Zr2TiGeO8 (Pmmm) / SevenNet-0 (machine-learned potential) / volume: 11.9 Å³/atom
Co3Ni5 (P2/m) / DFT (PBEsol) / volume: 10.4 Å³/atom
Cs<sub>4</sub>Au<sub>2</sub>HCl (No. 10) / r2SCAN meta-GGA / volume: 43.3 Å³/atom
La<sub>2</sub>In<sub>2</sub>TeSe<sub>3</sub> (No. 6) / vdW-DF2 / volume: 31.8 Å³/atom
chromium disilicide (No. 70), +2% equibiaxial strain in (001) / GAM / volume: 11.3 Å³/atom [measured: unstrained CrSi2 (P6422): volume 12.02 Å³/atom (diffraction)]
V<sub>4</sub>GaSn (No. 123) / DFT (PBEsol) / volume: 14.4 Å³/atom
RhB (P63/mmc) / r2SCAN meta-GGA / volume: 10.1 Å³/atom
Sn<sub>5</sub>Ge<sub>3</sub> (No. 1) / MACE-MPA-0 (machine-learned potential) / volume: 28.2 Å³/atom
AgGa<sub>2</sub>S<sub>3</sub>I (No. 8) / r2SCAN meta-GGA / volume: 24.8 Å³/atom
Ag<sub>2</sub>SI<sub>4</sub> (No. 87) / MACE-MPA-0 (machine-learned potential) (remark: doubtful: it relaxed to a cell whose proportions differ from the given one's by over 8%) / volume: 38.5 Å³/atom
Sc<sub>2</sub>TaZn<sub>6</sub> (No. 191) / r2SCAN meta-GGA / volume: 16.2 Å³/atom
Sc<sub>2</sub>NbZn (No. 123), -2.4% equibiaxial strain in (100) / r2SCAN meta-GGA / volume: 18.9 Å³/atom
half-Heusler YNiBi (No. 216), under 4 GPa / PET-MAD-S 1.6 (machine-learned potential) / volume: 21.4 Å³/atom
sulfur (No. 12) / rVV10 / volume: 24.0 Å³/atom [measured: S (Fddd): volume 25.76 Å³/atom (298 K, diffraction)]
Ti<sub>4</sub>Ta<sub>4</sub>Se<sub>3</sub>S (No. 107) / vdW-DF3-opt2 / volume: 17.9 Å³/atom
SnGeAs2 (I-42d) / DFT-LDA / volume: 23.2 Å³/atom